Ti2V2CN (C2/m, #12), (001)-plane biaxial strain: +1% by GFN1-xTB (tight binding) → V/N 11.2 Å^3/atom
CaZnO2 (R-3m, #166), R-3m site ordering, fraction of unlike pairs = 38% by SevenNet-0 (machine-learned potential) → V/N 12.0 Å^3/atom
Sr3HfF10 (Pmmm, #47) by SevenNet-0 (machine-learned potential) → V/N 13.9 Å^3/atom
Ba2Sr2V3O10 (Fmm2, #42) by PBE+U → V/N 13.4 Å^3/atom
fcc titanium, (110)-plane biaxial strain: +1.5% by PET-OMat-S (machine-learned potential) → V/N 17.6 Å^3/atom [experiment: unstrained Ti (P63/mmc): volume 17.66 Å³/atom (diffraction)]
TaMoS2Te2 (P-6m2) by r2SCAN+D3(BJ) → V/N 22.1 Å^3/atom
BaMgHfZrO6 (I-4, #82) by DFT (r2SCAN) → V/N 13.2 Å^3/atom
YScAs2 (P4/mmm, #123) by DFT (PBEsol) → V/N 21.9 Å^3/atom
W2CO (P-6m2, #187), at 15 gigapascals by PET-MAD-S 1.6 (machine-learned potential) → V/N 10.2 Å^3/atom
CoCu (P-6m2, #187) by DFT (PBEsol) → V/N 11.0 Å^3/atom
SbAlPAs (P3m1, #156) by DFT (PBEsol) → V/N 26.7 Å^3/atom
MgSiPAs (R3m, #160), (0001)-plane biaxial strain: +3% by DFT (PBEsol) → V/N 23.1 Å^3/atom